First-principles data

Calculations on Sr3PbO4 (Fmm2, no. 42) with r2SCAN, averaged at 300 K yield a ⟨m_h*⟩ of 0.47 m_e.
Calculations on CuInGe2P4 (Pc, no. 7) with r2SCAN, averaged at 300 K yield a ⟨m_h*⟩ of 0.48 m_e.
Calculations on NbHS2 (P63/mmc, no. 194) with r2SCAN+D4, averaged at 300 K yield a ⟨m_h*⟩ of 0.90 m_e.
Calculations on ZnGeTeO6 (P312) with a calculation of effective masses (r2SCAN on HSE06's structure, without spin-orbit coupling) yield a ⟨m_h*⟩ of 3.97 m_e, an electron density-of-states effective mass of 0.29 m_e, an effective electron mass m_n* in the direction of lowest mass of 0.28 m_e, a m*_e along the heaviest axis of 0.33 m_e, an interband spacing to the next-higher band at the electron band edge of 3.90 eV and a hole density-of-states effective mass of 12.74 m_e.
Calculations on CuAuCl2 (C2/c, no. 15) with r2SCAN, averaged at 300 K yield a ⟨m_h*⟩ of 1.12 m_e.
Calculations on LiFeSe2 (I-42d, no. 122) with r2SCAN+rVV10, averaged at 300 K yield a ⟨m_h*⟩ of 1.03 m_e.
Calculations on TlSbO3 (R-3, no. 148) with a calculation of effective masses (r2SCAN on HSE06's structure, without spin-orbit coupling) yield a ⟨m_h*⟩ of 1.04 m_e, an electron density-of-states effective mass of 0.50 m_e, an effective electron mass m_n* in the direction of lowest mass of 0.47 m_e, a m*_e along the heaviest axis of 0.64 m_e, an interband spacing to the next-higher band at the electron band edge of 2.70 eV and a hole density-of-states effective mass of 1.64 m_e.
Calculations on SbBr3 (P212121, no. 19) with r2SCAN+D3, averaged at 300 K yield a ⟨m_h*⟩ of 2.477 m_e.
With r2SCAN+rVV10, averaged at 300 K, we obtain for GaGeSe (P63mc, no. 186) a ⟨m_h*⟩ of 0.25 m_e.
With r2SCAN, averaged at 300 K, we obtain for Ba2ThPoO6 (R-3, no. 148) a ⟨m_h*⟩ of 0.65 m_e.
Calculations on BS (P42/m, no. 84) with r2SCAN+rVV10, averaged at 300 K yield a ⟨m_h*⟩ of 0.57 m_e. Measurements on BS (R-3m) find a hole mass of 0.93 m_e (in the basal plane, 295 K, micro-ARPES).
With r2SCAN, averaged at 300 K, we obtain for In3AsS3 (Amm2, no. 38) a ⟨m_h*⟩ of 1.63 m_e.
Calculations on K3Au3Bi2 (R-3m, no. 166) with r2SCAN+rVV10, averaged at 300 K yield a ⟨m_h*⟩ of 0.50 m_e.
Calculations on TlF (Pbcm) with a calculation of effective masses (r2SCAN on HSE06's structure, without spin-orbit coupling) yield a ⟨m_h*⟩ of 3.19 m_e, an electron density-of-states effective mass of 1.27 m_e, an effective electron mass m_n* in the direction of lowest mass of 0.42 m_e, a m*_e along the heaviest axis of 0.58 m_e, an interband spacing to the next-higher band at the electron band edge of 0.02 eV and a hole density-of-states effective mass of 6.78 m_e.
With r2SCAN+rVV10, averaged at 300 K, we obtain for Cs2PdI2Br4 (I4/mmm, no. 139) a ⟨m_h*⟩ of 1.185 m_e.
With r2SCAN+rVV10, averaged at 300 K, we obtain for RbAu3S2 (P-3m1, no. 164) a ⟨m_h*⟩ of 0.51 m_e.
Calculations on antiperovskite Na3HSe with r2SCAN, averaged at 300 K yield a ⟨m_h*⟩ of 1.19 m_e.
Calculations on wurtz-stannite AgCd2GaSe4 (Pmn21, no. 31) with r2SCAN+rVV10, averaged at 300 K yield a ⟨m_h*⟩ of 0.80 m_e.
With a calculation of effective masses (r2SCAN on HSE06's structure, without spin-orbit coupling), we obtain for CaThN2 (I41/amd, no. 141) a ⟨m_h*⟩ of 0.93 m_e, an electron density-of-states effective mass of 0.52 m_e, an effective electron mass m_n* in the direction of lowest mass of 0.31 m_e, a m*_e along the heaviest axis of 1.50 m_e, an interband spacing to the next-higher band at the electron band edge of 2.29 eV and a valence-band density-of-states effective mass in r2SCAN of 4.44 m_e.
Calculations on layered perovskite K2SrTa2O7 with a calculation of effective masses (r2SCAN on HSE06's structure, without spin-orbit coupling) yield a ⟨m_h*⟩ of 3.90 m_e, an electron density-of-states effective mass of 1.14 m_e, an effective electron mass m_n* in the direction of lowest mass of 0.31 m_e, an interband spacing to the next-higher band at the electron band edge of 0.11 eV, a hole density-of-states effective mass of 6.99 m_e and a m_h* along the lightest direction of 2.68 m_e.
Calculations on 3R-ZrCl2 (R3m, no. 160) with r2SCAN+rVV10, averaged at 300 K yield a ⟨m_h*⟩ of 0.70 m_e.
Calculations on Cd3(BO3)2 (Pnnm) with r2SCAN, averaged at 300 K yield a ⟨m_h*⟩ of 1.52 m_e.
Calculations on Sr4SnS5 (I4/mmm, no. 139) with a calculation of effective masses (r2SCAN on HSE06's structure, without spin-orbit coupling) yield a ⟨m_h*⟩ of 0.19 m_e, an electron density-of-states effective mass of 0.84 m_e, an effective electron mass m_n* in the direction of lowest mass of 0.14 m_e, an interband spacing to the next-higher band at the electron band edge of 0.97 eV, a hole density-of-states effective mass of 0.77 m_e and a m_h* along the lightest direction of 0.12 m_e.
Calculations on CrTeCl (I41md, no. 109) with r2SCAN+rVV10, averaged at 300 K yield a ⟨m_h*⟩ of 1.34 m_e.